Simulation summary

Within DSH, ScIn2N3 (Imm2) is found to have a calculated band gap Eg of 2.33 eV. Ta3Nb4 (I4/mmm) (under biaxial strain of -2.4% in the (001) plane) was studied in PET-OMAD-S (machine-learned potential), where its average volume per atom equals 17.3 Å^3/atom. Within HSE06, NiCuPb2 (P-3m1) is found to have a density of states N(E) averaged over approximately EF ± 0.2 eV of 0.339 states/eV per atom, an average electron speed at the Fermi level of 10.92 10⁵ m/s, an arithmetic mean of the Voigt and Reuss shear moduli of 29.04 GPa, a VRH-averaged elastic modulus E of 77.58 GPa, an elastic tensor component C11 of 108.3 GPa and an elastic tensor component C12 of 70.29 GPa. Within MACE-MPA-0 (machine-learned potential), CoNi5 (P4/mmm) (+1.6% [110] uniaxial strain, lateral dimensions fixed) is found to have a strain energy of 2.481 meV atom⁻¹ and a tension-positive uniaxial stress of 4.466 GPa. Within PET-OMat-S (machine-learned potential), BaTl2As2 (R-3m) is found to have an arithmetic mean of the Voigt and Reuss shear moduli of 18.67 GPa, a VRH-averaged elastic modulus E of 46.55 GPa, an elastic tensor component C11 of 59.94 GPa, an elastic tensor component C12 of 12.64 GPa, an elastic tensor component C13 of 18.30 GPa and an elastic tensor component C33 of 57.54 GPa. Au2SiS3 (Cc) (on the lattice of Au2GeS3) was studied in HISS+SOC, where its calculated band gap Eg equals 2.72 eV. Within PBEsol, Sc3IrRh2Ga3 (P-62m) (remark: without LO-TO splitting) is found to have a highest phonon wavenumber at q = 0 (without LO–TO splitting) of 267 cm⁻¹. Within HSE06, Y2Ag3AuIn2 (P-4m2) is found to have a formation energy of -0.53 eV per atom. Within PBEsol+SOC, NbRh2Pt (P4/mmm) is found to have a density of states N(E) averaged over approximately EF ± 0.2 eV of 0.676 states/eV per atom and an average electron speed at the Fermi level of 3.625 10⁵ m/s. Within MACE-MPA-0 (machine-learned potential), BeZn4SSe4 (R3m) is found to have a lowest zone-center optical phonon frequency (negative if imaginary) of 40.85 cm⁻¹. Ag (Fm-3m) ((111)-plane biaxial strain: +3%, cell clamped out of plane) was studied in r²SCAN, where its ρab (phonon-limited, 300 K) equals 2.443 μΩ·cm, its c-axis electron-phonon resistivity at room temperature equals 2.300 μΩ·cm, its λ equals 0.185 and its electron mean free path (EMFP) at room temperature equals 37.85 nm. Experiment gives unstrained Ag (Fm-3m) an electron–phonon coupling constant of 0.11 (tunnelling). Experiment gives unstrained Ag (fcc, Fm-3m) a resistivity of 1.6 μΩ cm (293 K) and a resistivity of 1.61 μΩ cm (298 K). Within HSE06, HfZr2VN4 (I4/mmm) (on the lattice of HfZr2NbN4) is found to have a net magnetization of 0.25 μB/atom. Within MACE-MPA-0 (machine-learned potential), K2NaAuO (P4/mmm) is found to have an average volume per atom of 26.5 Å^3/atom. Within r²SCAN, WP4 (C2/m) is found to have a density of states N(E) averaged over approximately EF ± 0.2 eV of 0.282 states/eV per atom, a polarization-averaged intraband plasma energy of 3.429 eV and a direction-averaged ρλ of 22.44 10⁻¹⁶ Ω m². La3Tl3SeS2Te3 (Cm) was studied in HSE06, where its calculated band gap Eg equals 2.05 eV. Within r²SCAN, VGaFe2 (P4/mmm) is found to have a formation energy of -0.03 eV per atom. Within PBEsol, Ti8NbVCo2 (I4/mmm) (+2% biaxial strain in the (001) plane) is found to have an average volume per atom of 15.1 Å^3/atom. BaCo2F6 (P-31m) (+1.6% [11-20] uniaxial strain) was studied in PBEsol, where its maximum spin magnetic moment on a single atom equals 2.627 μB, its strain energy equals 0.406 meV atom⁻¹ and its tension-positive uniaxial stress equals 0.547 GPa. L12 CrNi3 was studied in PBEsol+DMFT, where its maximum long-time d-shell magnetic moment in the paramagnetic phase equals 2.735 μB and its largest instantaneous d-shell moment m_inst equals 3.223 μB. Within PBEsol+DMFT, Ta2NbAu (P4/mmm) is found to have a maximum long-time d-shell magnetic moment in the paramagnetic phase of 0.090 μB, a largest instantaneous d-shell moment m_inst of 1.694 μB and a QP mass enhancement of 1.017. Within r²SCAN, LiScNiSi (F-43m) (under biaxial strain of +2.4% in the (001) plane) is found to have a lowest zone-center optical phonon frequency (negative if imaginary) of 191.7 cm⁻¹. TiVC2 (P-6m2) was studied in PBEsol, where its formation energy equals -0.50 eV per atom. AlN (Fm-3m) was studied in N12, where its formation energy equals -1.16 eV per atom. Experimentally, AlN (P63mc) has a formation enthalpy of -318 kJ/mol (298 K, Kubaschewski thermochemical tables). K2SnCl2I4 (C2/m) was studied in r2SCAN+D3(BJ)-ATM (remark: without LO-TO splitting), where its highest phonon wavenumber at q = 0 (without LO–TO splitting) equals 272 cm⁻¹. La2RhPd (P4/mmm) was studied in PET-OMat-S (machine-learned potential), where its formation energy equals -0.72 eV per atom. Within HSE06, ordered Sn0.5Ge0.5 (P63mc) (+1% [0001] uniaxial strain, lateral dimensions fixed) is found to have a calculated band gap Eg of 0.00 eV. NbPt4 (I4/m) was studied in PBEsol, where its bulk modulus K equals 280 GPa. AlBNP (Pmc21) (under biaxial strain of -1.5% in the (100) plane) was studied in PBEsol, where its average volume per atom equals 11.3 Å^3/atom. Within HSE03, Ta8Cu (I4/mmm) is found to have a calculated band gap Eg of 0.00 eV. Within optPBE-vdW, Zr2S (P63/mmc) is found to have a density of states N(E) averaged over approximately EF ± 0.2 eV of 0.454 states/eV per atom. Within r²SCAN, RuAgBi2O6 (R3) is found to have a calculated band gap Eg of 0.54 eV. La2PdSi3 (Pmm2) (under biaxial strain of +2% in the (001) plane) was studied in optB88-vdW, where its density of states N(E) averaged over approximately EF ± 0.2 eV equals 0.449 states/eV per atom.